Calculated properties

compound, space group, case, theory, remark, theoretical energy band gap [eV], measured
cadmium zinc sulfide CdZn2S3, "Imm2, orthorhombic", -, HISS, -, 3.24, -
intermetallic Pd2NiAu, "R-3m, rhombohedral", "(11-20) slab, 9.6 Å thick film", HSE06 hybrid DFT, -, 0.00, -
intermetallic ScZnIn2, "Cmcm, orthorhombic", -, GGA-PBEsol, -, 0.00, -
Li2ZnSi, P63/mmc, "(0001) surface, 4.1 Å film", r²SCAN+D3(BJ), -, 0.22, -
intermetallic Pt3Au2Cu4, "C2/m, monoclinic", "(100) slab, 8.0 Å thick film", r²SCAN+rVV10, -, 0.00, -
CrB-type YGe, -, "(100) slab, 8.5 Å thick film", GGA-PBEsol, -, 0.00, "bulk YGe (Cmcm): band gap 0 eV (metallic, no gap)"
ilmenite-type nickel titanium trioxide, -, "(11-20) slab, 7.5 Å thick film", HISS, not the ground state, 4.40, -
Cs2RbFeF6, Fm-3m, "(110) surface, 13.0 Å film", HSE06 hybrid DFT, -, 5.01, -
intermetallic Co3NiCu3, "R3m, rhombohedral", -, GGA-PBEsol, -, 0.00, -
Ga3Al2SbN3As3, P31m, "(10-10) surface, 10.3 Å film", HSEsol, "doubtful: the cells may differ in a second way, such as a distortion that only some of them made, so their differences needn't come from the stated change", 1.15, -
YInO3, Pnma, "(001) surface, 8.2 Å film", r²SCAN+D3(BJ), -, 2.52, "bulk YInO3 (P63cm): band gap 3.8 eV (powder, diffuse reflectance edge)"
FrLi2As, -, "(010) film, about 14 Å thick (on the ordered crystal's own axes), with Ag for the outermost Li", HSE06 hybrid DFT, -, 1.05, -